First-principles data

## Ga$_2$AlPAs$_2$ (Imm2, #44), (010) face, 11.9 Å film
HSE06@PBE results
calculated smallest direct gap: 2.143 eV

## 3R-MoSe2 (R3m), sheet, 3 layers
DFT (r2SCAN) results
calculated smallest direct gap: 1.510 eV
experiment: bulk MoSe2 (2H, P63/mmc): smallest direct gap 1.6 eV

## moganite (silica), (001) face, 13.7 Å film
HSE06@PBE results
calculated smallest direct gap: 3.946 eV
experiment: bulk SiO2 (P42/mnm): optical gap 8.75 eV (single crystal, 290 K, optical absorption threshold)

## Sc$_2$InY$_2$N$_5$ (Immm, #71), (010) face, 7.0 Å film
revTPSS results
calculated smallest direct gap: 0.839 eV

## w-boron nitride, (11-20) face, 7.7 Å film
HSE06@PBE results
calculated smallest direct gap: 5.727 eV
experiment: BN (hexagonal (layered), P63/mmc): smallest direct gap 6.42 eV (film, 300 K, photocurrent excitation spectroscopy)

## MgZnSSe (P3m1, #156), (11-20) face, 16.1 Å film
HSE06@PBE results
calculated smallest direct gap: 3.126 eV

## Sn2GeSe6 (C2/m), sheet, 1 layer
SCAN results
calculated smallest direct gap: 0.620 eV

## wurtzite gallium antimonide (P6$_3$mc, #186), (10-10) face, 15.2 Å film
DFT (PBE) results
calculated smallest direct gap: 0.389 eV
experiment: GaSb (P63mc): band gap 0.84 eV (nanostructure, monochromated valence EELS onset)

## InGaSSe (R3m, #160)
HSE06@PBE results
calculated smallest direct gap: 1.347 eV

## TiWGe2Si2 (F222), (110) surface, 4.1 Å film
DFT (PBEsol) results
remark: doubtful: the gap is so narrow that the bands may be crossed or inverted
calculated smallest direct gap: 0.146 eV

## tetradymite-type Bi$_2$Te$_2$Se (R-3m, #166), freestanding sheet, 3 layers
vdW-DF2 results
calculated smallest direct gap: 0.497 eV
experiment: Bi2Te2Se (R-3m): band gap 0.3 eV (n-type)

## Ba$_2$HfO$_4$ (I4/mmm, #139), (001) face, 13.5 Å film
HSE06@PBE results
calculated smallest direct gap: 4.137 eV